Calculated properties

According to DFT-PBEsol, ordered TiPtSi0.25Ge0.75 (P-43m) has a shear modulus (Hill average) of 66.78 GPa, a Young's modulus (Hill average) of 177.3 GPa, a highest zone-centre vibration of the computed cell of 340.4 cm⁻¹, an energy of mixing from TiPtGe and TiPtSi in the F-43m structure of -1.111 meV/atom, a Poisson's ratio (Hill average) of 0.328 and a longitudinal speed of sound in a polycrystal of 5.141 km/s.
At the DFT (LDA) level, AlB2-type yttrium disilicide (uniaxial strain ε = +1.6% along [0001]) shows a lowest optical phonon at the zone centre (negative if imaginary) of 113.4 cm⁻¹.
At the M08-SO level, Sr2Bi2O7 (Imma) (+1% biaxial strain in the (010) plane) shows a computed smallest direct gap of 4.169 eV.
According to DFT (LDA), Ag1 Al6 Cu1 Ni4 (C2/m) has a density of states within about 0.4 eV of the Fermi level of 0.313 states/eV per atom.
According to DFT-r2SCAN, C1 Ir1 V2 (R3m) has a lattice constant a of 2.835 Å, a lattice constant c of 19.62 Å, a density of 11.16 g/cm³, a mean distance to the nearest neighbour of 2.160 Å, a shortest distance from Ir to its first shell of neighbours of 2.663 Å and a longest distance from Ir to its first shell of neighbours of 2.835 Å.
At the PET-OMat-S (machine-learned potential) level, Ag1 Ge2 Li1 Sr1 (I-4m2) shows a shear modulus (Hill average) of 32.74 GPa, a Young's modulus (Hill average) of 79.54 GPa, an elastic constant C11 of 84.06 GPa, an elastic constant C12 of 26.62 GPa, an elastic constant C13 of 29.54 GPa and an elastic constant C33 of 78.91 GPa.
According to DFT-r2SCAN, ordered MgS0.5Se0.25Te0.25 (Amm2) has an energy of formation of -1.42 eV/atom.
At the Stillinger-Weber (force field) level, ordered Cd0.6Zn0.4Se0.6S0.2Te0.2 (Cm) (ε = +2% along [010], all other strain components zero) shows an energy relative to the unstrained cell of 3.309 meV/atom and a uniaxial stress, positive in tension of 1.994 GPa.
At the DFT-PBEsol level, Al1 Ca1 Lu2 O1 (P4/mmm) shows an energy of formation of -1.32 eV/atom.
According to DFT-PBEsol, Cu1 Hf1 S4 Y1 (Imma) has a volume of 20.8 Å³/atom.
At the DFT (LDA) level, Ag2 Ge1 Hg1 Se3 Te1 (Cm) shows a shear modulus (Hill average) of 15.33 GPa, a Young's modulus (Hill average) of 41.86 GPa, a Poisson's ratio (Hill average) of 0.365, a longitudinal speed of sound in a polycrystal of 3.277 km/s, a transverse speed of sound in a polycrystal of 1.512 km/s and an elastic Debye temperature of 170.3 K.
At the MVS level, Ge1 Nb1 Rh1 (F-43m) shows a hole mass (harmonic mean over directions) of 0.433 m_e.
According to PET-OMat-S+D3(BJ) (machine-learned potential), Ac2O3 (P-3m1) (at 16 GPa) has a volume of 15.4 Å³/atom. Measurements on Ac2O3 (P-3m1) at ambient pressure find a volume of 18.16 Å³/atom (diffraction).
According to DFT-r2SCAN, Cu4ZrTe4 (I-42m) has a volume of 24.8 Å³/atom.
According to DFT-PBEsol, YCu2Zn3 (P6/mmm) has an elastic constant C33 of 204.1 GPa, an elastic constant C44 of 54.67 GPa, a Drude plasma energy (mean over directions) of 5.621 eV, a Drude plasma energy (in the basal plane) of 5.283 eV, a Drude plasma energy (along c) of 6.243 eV and a resistivity times mean free path, ρλ (mean over directions) of 10.41 10⁻¹⁶ Ω m².
According to HSEsol, monoclinic GaTe (C2/m) (+4.5% uniaxial strain along [010], other dimensions held) has a computed band gap of 1.28 eV. Experimentally, unstrained GaTe (monoclinic layered, C2/m) has a band gap of 1.66 eV (photoluminescence).
At the PBEsol+D3 level, ordered Mg0.5Cd0.5Te (I-42d) shows a volume of 33.2 Å³/atom.
At the DFT-PBEsol level, BaSrSeSO8 (P3m1) (+1% biaxial strain in the (10-10) plane, other dimensions held) shows an energy relative to the unstrained cell of 1.161 meV/atom and a mean in-plane stress, positive in tension of 1.031 GPa.
At the MS1 level, Ir1 K1 S2 (P-3m1) shows a computed smallest direct gap of 1.751 eV.
At the DFT-HSE06 level, Ag1 As4 Au2 Ba4 Cu1 (Imm2) shows a volume of 27.1 Å³/atom.
At the DFT-r2SCAN level, As1 N4 O4 Sb3 (P1) shows a hole mass (harmonic mean over directions) of 2.473 m_e, a highest zone-centre vibration of the computed cell of 932.0 cm⁻¹ and an energy of mixing from SbNO and AsNO in the Cc structure of -0.604 meV/atom.
According to optB88-vdW, Ge3 S5 Se1 (Cm) has a lowest optical phonon at the zone centre (negative if imaginary) of 63.16 cm⁻¹.
According to DFT (LDA), I4 Na2 Pb1 (Cmmm) has an energy of formation of -1.32 eV/atom.
At the DFT-r2SCAN level, CuAlS2 (copper aluminum sulfide) (P42/m) shows a volume of 23.8 Å³/atom. As measured, CuAlS2 (I-42d) has a volume of 18.57 Å³/atom (diffraction).
At the r2SCAN+rVV10 level, Co2 Ru1 Si2 (I4/mmm) (remark: doubtful: it includes the strain energy of another functional's geometry) shows an energy of formation of -0.06 eV/atom.
At the DFT-HSE06 level, Al1 C4 Nb6 Ru1 (P-6m2) shows a density of states within about 0.4 eV of the Fermi level of 0.363 states/eV per atom.
According to DFT-r2SCAN, La2 Na1 O6 Ta1 (P21/c) (under +1.5% shear between [010] and [100]) has a lowest optical phonon at the zone centre (negative if imaginary) of 62.09 cm⁻¹.
At the DFT-PBEsol level, In1 Pd9 Sb2 (P-3m1) (cell parameters taken from Ni9InSb2) (remark: without LO-TO splitting) shows a top optical phonon of 343 cm-1.
According to DFT-PBEsol, In1 Pd1 Sn1 (Cmmm) has a longitudinal speed of sound in a polycrystal of 3.661 km/s, a transverse speed of sound in a polycrystal of 1.819 km/s and an elastic Debye temperature of 219.6 K.
At the PET-MAD-S 1.6 (machine-learned potential) level, In6SbAs5 (Cm) shows a volume of 29.9 Å³/atom.
According to DFT-HSE06, ordered In0.5Ga0.5Bi (P3m1) has a lowest optical phonon at the zone centre (negative if imaginary) of 24.41 cm⁻¹.
According to HISS, Ti2Mo (Fmmm) (on the lattice of V2Mo) has a computed band gap of 0.00 eV.